isotropic Eliashberg theory in PBEsol run on NaCa2 (#139) finished: superconducting critical temperature T_c from the isotropic Eliashberg equations = 0.0 K
isotropic Eliashberg theory in PBEsol run on Ta2W (I4/mmm) finished: superconducting critical temperature T_c from the isotropic Eliashberg equations = 1.5 K
isotropic Eliashberg theory in PBEsol run on L12 ScGa3 finished: superconducting critical temperature T_c from the isotropic Eliashberg equations = 1.6 K; vs observed: superconducting temperature = 2.1 K (give or take 0.2, by magnetisation, heat capacity and resistivity, on a single crystal)
isotropic Eliashberg theory in PBEsol run on Ca2Cu2P2H (#187) finished: superconducting critical temperature T_c from the isotropic Eliashberg equations = 0.0 K
isotropic Eliashberg theory in PBEsol run on TlBi2 (#65) finished: superconducting critical temperature T_c from the isotropic Eliashberg equations = 4.4 K; vs observed: TlBi2 (phase not stated): superconducting temperature = 6.5 K
isotropic Eliashberg theory in PBEsol run on LiSc2Al (#225) finished: superconducting critical temperature T_c from the isotropic Eliashberg equations = 0.0 K
isotropic Eliashberg theory in PBEsol run on YRhSi2 (#63) finished: superconducting critical temperature T_c from the isotropic Eliashberg equations = 3.4 K
isotropic Eliashberg theory in PBEsol run on CuAlSi (F-43m) finished: superconducting critical temperature T_c from the isotropic Eliashberg equations = 0.0 K
isotropic Eliashberg theory in PBEsol run on NaCaAu4 (#216) finished: superconducting critical temperature T_c from the isotropic Eliashberg equations = 0.0 K
isotropic Eliashberg theory in PBEsol run on Na3Mg (Pm-3m) finished: superconducting critical temperature T_c from the isotropic Eliashberg equations = 0.0 K
isotropic Eliashberg theory in PBEsol run on ordered Hf0.5Zr0.5N (#166) finished: superconducting critical temperature T_c from the isotropic Eliashberg equations = 7.1 K
isotropic Eliashberg theory in PBEsol run on Li2MoAgB4 (#187) finished: superconducting critical temperature T_c from the isotropic Eliashberg equations = 0.7 K